DFT results

crystal, symmetry, method, remark, result, expt.
Ba3La, Cmmm, MS1, -, volume per atom 55.6 Å3/atom, -
CaHN, Pnma, r2SCAN, -, ε(0) 26.1, -
RbKCaSnO4, P2/m, r2SCAN, -, ε(0) 10.6, -
La2ScSnN, P4/mmm, PET-OMAD-S (machine-learned potential), without LO-TO splitting, highest phonon wavenumber at q = 0 (without LO–TO splitting) 358 cm⁻¹, -
HfTiCu, P4/nmm, revTPSS, -, density of states within about 0.2 eV of the Fermi energy 0.600 states/eV per atom, -
Th4N4I3Br, I4mm, PET-MAD-S 1.6 (machine-learned potential), -, minimum optical phonon frequency ω_min at the Γ point (imaginary modes negative) 57.97 cm⁻¹, -
Mg2TaCu, I4/mmm, PBEsol, -, bulk elastic modulus 92 GPa, -
1T-PtS2, -, rev-vdW-DF2, -, volume per atom 18.2 Å3/atom, volume 18.26 Å³/atom (diffraction)